Sn3Si5 in P1, neutral Si vacancy (site 1 of 5), 32-atom cell
functional: DFT-r2SCAN
DOS within ~0.4 eV of E_F: 0.154 states/eV per atom

In5GaSb6 in Cm, monoclinic
functional: DFT-r2SCAN
heat of formation: -0.23 eV atom⁻¹

bcc Ta
functional: DFT-PBE
DOS within ~0.4 eV of E_F: 1.321 states/eV per atom
G_H: 67.96 GPa
polycrystalline Young's modulus (Hill): 182.9 GPa
single-crystal elastic constant C11: 271.3 GPa
single-crystal elastic constant C12: 159.8 GPa
single-crystal elastic constant C44: 77.62 GPa
lab value: shear modulus = 69 GPa (annealed), Young's modulus = 186 GPa (body-centered cubic, 298 K), C11 = 267 GPa (bcc, single crystal, 298 K), C12 = 161 GPa (bcc), C44 = 82.5 GPa (bcc, 298 K)

(010)-oriented C54 TiSi2 surface in Fddd, orthorhombic, d_slab = 10.2 Å
functional: DFT-PBE
vacuum work function: 4.61 eV
lab value: TiSi2 (Fddd): work function = 3.95 eV

(100)-oriented MgZn2SeTe2 surface in Imm2, orthorhombic, d_slab = 8.5 Å
functional: DFT-PBEsol
electron affinity: 3.48 eV

hexagonal GeO2
functional: DFT-PBE
mean atomic volume: 14.4 Å3/atom
lab value: volume = 13.54 Å³/atom (298 K, diffraction)

(001)-oriented scheelite-type CaSeO4 surface, d_slab = 5.8 Å
functional: DFT-PBE
electron affinity: 4.42 eV

InAlO3 in R3m, rhombohedral
functional: MACE-MPA-0 (machine-learned potential)
heat of formation: -2.41 eV atom⁻¹

AuCuSn2 in P-3m1, trigonal
functional: DFT-PBE
mean atomic volume: 21.5 Å3/atom

ordered GeS0.25Se0.75 in Pmc2_1, orthorhombic, isolated sheet, layer count 2
functional: DFT (LDA)
remark: doubtful
electron affinity: 3.87 eV

Bi3Sb5S6Se6, isolated sheet
functional: DFT (LDA)
remark: doubtful: it includes the strain energy of another functional's geometry
heat of formation: -0.25 eV atom⁻¹

(10-10)-oriented CrPtTe2 surface in P-3m1, trigonal, d_slab = 10.9 Å
functional: DFT-PBEsol
vacuum work function: 4.67 eV

(100)-oriented TiRuO4 surface in P-42_1m, tetragonal, d_slab = 4.6 Å
functional: DFT-r2SCAN
DOS within ~0.2 eV of E_F: 1.029 states/eV per atom

ordered W0.75Mo0.25S2 in Cm, monoclinic
functional: PBE0@PBE
computed direct band gap: 2.786 eV
lab value: W0.75Mo0.25S2 (alloy, P63/mmc): band gap = 2.27 eV (1 layer, 300 K, scanning tunnelling spectroscopy)

(10-10)-oriented ordered Sc0.5Al0.5N surface in R-3m, rhombohedral, d_slab = 3.5 Å
functional: DFT-PBEsol
electron affinity: 2.65 eV

PtPdGe2 in Pmn2_1, orthorhombic, V_Pd⁰, 32-atom host supercell, chemical potentials taken from the elemental phases
functional: DFT-PBE
defect formation energy: 1.26 eV

(11-20)-oriented ordered Mg0.25Cd0.25Zn0.5S surface in P3m1, trigonal, d_slab = 5.9 Å
functional: DFT-PBE
electron affinity: 3.26 eV

PtNiGe2 in P2_1/m, monoclinic
functional: DFT-PBEsol
mean atomic volume: 14.7 Å3/atom

(10-10)-oriented wurtzite AlP surface in P6_3mc, hexagonal, d_slab = 16.6 Å
functional: HSE06@PBE
computed E_gap: 2.56 eV
lab value: bulk AlP (F-43m): band gap = 2.45 eV (300 K)

ordered Zr0.25Ti0.75O2 in C222, orthorhombic, N_O (site 2 of 3), substitution level 1/24
functional: DFT-r2SCAN
computed HOMO-LUMO energy gap ΔE_HL: 1.419 eV

rock-salt LaAs in Fm-3m, neutral O interstitial, 32-atom cell
functional: vdW-DF
DOS within ~0.4 eV of E_F: 0.114 states/eV per atom

tetragonal BaO2 in I4/mmm
functional: vdW-DF2
computed maximum gap around the Fermi energy: 2.438 eV
computed HOMO-LUMO energy gap ΔE_HL: 2.438 eV

ordered W0.5Mo0.5Te2 in P-6m2, hexagonal, V_Te⁰ (next to 3 W), 24-atom host supercell, chemical potentials taken from the elemental phases
functional: optB88-vdW
remark: doubtful: it includes the strain energy of another functional's geometry
defect formation energy: 2.97 eV

Hf2S3Se in P3m1, neutral S-on-Se antisite, 24-atom cell, from the pure elements
functional: PBE+D3(BJ)
defect formation energy: -0.51 eV